Calculated properties

At the DFT (r2SCAN) level, LiNd2HO3 [#71] shows a heat of formation of -2.75 eV/atom.
At the hybrid DFT (HSE06) level, BeHF [#119] shows a calculated band gap of 7.79 eV.
At the r2SCAN+U level, LiMn2O2(PO4) [#2] shows an average volume per atom of 10.2 Å³/atom.
According to PBEsol+DMFT at 600 K, paramagnetic, CaCu3Co4O12 [#204] (double counting: following, kelvin: 600) has a calculated paramagnetic-phase band gap from dynamical mean-field theory of 0.0 eV, a m*/m_band (DMFT) of 1.5, a DMFT Sommerfeld coefficient per mole of formula units of 74.9 mJ/(mol K²), a maximum persistent local magnetic moment along one axis in the paramagnetic state (DMFT) of 0.4 Bohr magnetons and a maximum instantaneous local moment along a single axis (DMFT) of 1.36 Bohr magnetons.
At the r2SCAN+rVV10 level, YbLu2Te4 [#166] shows a heat of formation of -1.58 eV/atom.
At the DFT (r2SCAN) level, Cs14Cu11O13 [#5] shows an average volume per atom of 27.0 Å³/atom.
According to hybrid DFT (HSE06), MoKrCl3 [#194] has an average volume per atom of 40.8 Å³/atom.
At the r2SCAN+rVV10 level, beta-AuSe shows a heat of formation of -0.09 eV/atom. Experiment gives it a formation enthalpy of -8.361 kJ/mol (powder, 298.15 K, EMF of solid-state galvanic cells).